The (331) surface of Laves phase CsBi2 (Fd-3m) was studied in r²SCAN+rVV10, where its surface energy γ equals 0.30 J m⁻².
Within r2SCAN meta-GGA, the (11-21) surface of MgZn4Te5 (P3m1) is found to have a surface energy γ of 0.33 J m⁻².
Experimentally, WSi2 (CrSi2 type (C40), P6222) has a density of 10.12 g/cm³ (X-ray density). β-WSi2 (spin polarization neglected) was studied in r²SCAN+rVV10, where its density equals 10.01 g cm⁻³ and its energy of cohesion equals 6.27 eV per atom.
Within DFT-LDA, the (110) surface of PrSn3 (Pm-3m) is found to have an electron work function of 4.17 eV.
trigonal Ba3In2WO9 (P-3m1) was studied in HSE06 hybrid DFT, where its calculated band gap E_g equals 3.99 eV.
trigonal Sc3PtCu2 (P-3m1) was studied in r2SCAN meta-GGA, where its shear modulus equals 47 GPa and its modulus of elasticity equals 124 GPa.
Within GGA-PBEsol, monoclinic Y2PtGe (P21/m) is found to have an incompressibility of 97 GPa.
Within r2SCAN meta-GGA, SrCoSi (P4/nmm) is found to have a density of 4.23 g cm⁻³, a signed distance to the hull of all other phases (positive above) of -15 meV atom⁻¹, an energy of cohesion of 4.14 eV per atom and a density of states at the Fermi energy of 0.48 per eV per atom.
InAsS4 (I-4) was studied in QSGW with the vertex, where its E_g (QSGW with vertex corrections) equals 3.60 eV and its minimum direct band gap from QSGW with vertex corrections equals 3.75 eV.
In the lab, Ca2GeO4 (Pnma) shows a volume of 14.46 Å³/atom (295 K, diffraction). cubic Ca2GeO4 (Fd-3m) was studied in HSE06 hybrid DFT, where its V/N equals 12.9 Å^3/atom.
Within r2SCAN meta-GGA, hexagonal Hf5Si3 (P63/mcm) is found to have an incompressibility of 147 GPa.
Within r2SCAN meta-GGA, triclinic Co7Ge8WTe8 (P1) is found to have a V/N of 18.4 Å^3/atom.
hexagonal Hf3TaN2 (P63/mmc) was studied in r2SCAN meta-GGA, where its V/N equals 14.7 Å^3/atom.
tetragonal HfSiO4 (I41/amd) was studied in G0W0 from r²SCAN, before the exciton, where its calculated QP gap E_g (G₀W₀, no e–h interaction) equals 8.26 eV.
orthorhombic NaSrFeF6 (P212121) was studied in r²SCAN+U, where its incompressibility equals 42 GPa.
Fe8Co2Si (C2/m) was studied in r2SCAN meta-GGA, where its V/N equals 11.5 Å^3/atom.
SrNiO3 (Pm-3m) was studied in r2SCAN meta-GGA, where its magnetic moment per atom equals 0.24 μB/atom.
tetragonal Ti5Si2Sb (I4/mcm) (species: N2 O2) was studied in r2SCAN meta-GGA, where its energy liberated on incorporation of N2 equals 6.89 eV per molecule, its N2 uptake by weight in the first reaction step equals 1.7 %, its energy liberated on incorporation of O2 equals 10.77 eV per molecule and its O2 uptake by weight in the first reaction step equals 1.9 %.
Within r2SCAN meta-GGA, orthorhombic BaGe2 is found to have a ΔE_f of -0.63 eV per atom.
Measurements on CsAu3S2 (P-3m1) find a volume of 28.11 Å³/atom (diffraction). trigonal CsAu3S2 (P-3m1) was studied in r2SCAN meta-GGA, where its V/N equals 30.1 Å^3/atom.
Within r2SCAN meta-GGA, rhombohedral InGaAsP (R3m) is found to have an incompressibility of 68 GPa.
Experiment gives TiFe2 (P63/mmc) a volume of 12.89 Å³/atom (diffraction). Within r2SCAN meta-GGA, C14 Laves phase TiFe2 (P63/mmc) is found to have a V/N of 13.3 Å^3/atom.
The (110) facet of tetragonal Hf5Ru3 (P4/mmm) was studied in r2SCAN meta-GGA, where its surface energy γ equals 2.09 J m⁻².
Within DD-RSH-CAM with spin-orbit coupling, Ba6La2Ga4O15 (Cc) is found to have a calculated band gap E_g of 6.51 eV.